Sr3O2Se [P-3m1, trigonal] was studied in DFT (PBEsol), where its formation enthalpy equals -2.44 eV/atom.
calcia was studied in DFT-LDA, where its density equals 3.543 g/cm³, its average nearest-neighbour interatomic distance equals 2.360 angstrom, its unit-cell parameter a equals 4.720 angstrom and its avg. NN distance at the O site (6 neighbors) equals 2.360 angstrom. In the lab, it shows a density of 3.34 g/cm³ (cubic, 298 K) and a = 4.81 Å (powder, X-ray diffraction).
Within GW (G0W0@PBE), scandium orthotantalate [Cmmm, orthorhombic] (-3% biaxial strain in the (100) plane, other dimensions held) is found to have a theoretical band gap of 4.17 eV.
Within DFT (PBE), ordered Hg0.25Zn0.75S [P3m1, trigonal] (-1.5% biaxial strain in the (0001) plane) is found to have a V/N of 21.3 Å³ per atom.
Within RPBE, GaScO3 [R32, rhombohedral] is found to have an average electron effective mass of 0.48 m_e.
orthorhombic molybdenum digermanide (+1% uniaxial strain along [001]) was studied in DFT (r2SCAN), where its theoretical band gap equals 0.00 eV. Experiment gives unstrained MoGe2 (phase not stated) a band gap of 0 eV (metallic, no gap).
Within DFT (PBEsol), Zr2Rh4AlPb [R-3m, rhombohedral] is found to have a V/N of 16.5 Å³ per atom.
Within HSE06@PBE, Al4Te2SeS [P3m1, trigonal] (on the lattice of Ga4Te2SeS) is found to have a theoretical minimum direct band gap of 1.555 eV.